DFT results

| Compound | Space group | Case | lab value | Method | Formation energy [eV per atom] |
|---|---|---|---|---|---|
| T2-MgAl2C2 | - | - | - | HSEsol | -0.15 |
| Sc3RhAl3Ge2 | P-62m | - | - | r2SCAN+rVV10 | -0.94 |
| Sc4NiGe8 | Pmm2 | - | - | r²SCAN | -0.57 |
| PbNiO3 | R3c | - | - | r2SCAN+U | -1.15 |
| Mn3Co4Ga | Im-3m | - | - | r²SCAN | -0.15 |
| Pt5Ge | C2/m | - | - | r²SCAN | -0.20 |
| Np2Ir3Ga | P63/mmc | - | - | r²SCAN | -0.81 |
| Rh16Pt7Ge | Cm | - | - | r²SCAN | -0.05 |
| AgMgGaTe3 | I-42d | - | - | r2SCAN+rVV10 | -0.53 |
| LaMgGe2 | I41/amd | - | - | r²SCAN | -0.69 |
| Cu2MgGeSe4 | I-42m | - | - | r²SCAN | -0.58 |
| Hg3CdS4 | I-42m | - | - | r2SCAN+rVV10 | -0.34 |
| Ti2MoPb | Fm-3m | - | - | r²SCAN | -0.02 |
| Hf2TiN3 | I4/mmm | - | - | OFR2 | -1.87 |
| Cd8Zn23PtTe32 | P-42m | no spin | - | r2SCAN+rVV10 | -0.48 |
| LiGe3SbTe5 | R3m | - | - | HSE06 | -0.22 |
| Sr2Pt8As | Amm2 | - | - | r²SCAN | -0.72 |
| PrMgGe | P4/nmm | - | - | r²SCAN | -0.69 |
| Sr2CaWO6 | P21/c | - | - | HSE06 | -2.84 |
| ZrB | R-3m | - | - | r2SCAN+rVV10 | -0.77 |
| NaLaTi2O6 | R3 | - | - | HSE06 | -3.16 |
| MnAs2O6 | P-31m | - | - | r2SCAN+U | -1.64 |
| AgMg15S16 | I4/mmm | - | - | r2SCANh | -1.58 |
| Dy2InTe | P63/mmc | - | - | r²SCAN | -0.99 |
| BeCr2O4 | Pnma | - | - | r²SCAN | -2.61 |
| Ca5(BO3)3F | Cm | - | - | r²SCAN | -3.23 |
| LaPtAl4 | Cmcm | - | - | r²SCAN | -0.79 |
| Sr5Sn3 | I4/mcm | - | - | PBEsol | -0.67 |
| Ge32OSe31 | Pm-3m | - | - | r²SCAN | -0.13 |
| MgV2O4 | I41/amd | - | - | r²SCAN | -2.77 |
| δ-YH2 | - | - | formation enthalpy -225 kJ/mol, or -0.777 eV per atom | r2SCAN+rVV10 | -0.82 |
| SrSiO3 | P-1 | - | SrSiO3 (C2/c): formation enthalpy -1633.9 kJ/mol (298 K) | r²SCAN | -3.25 |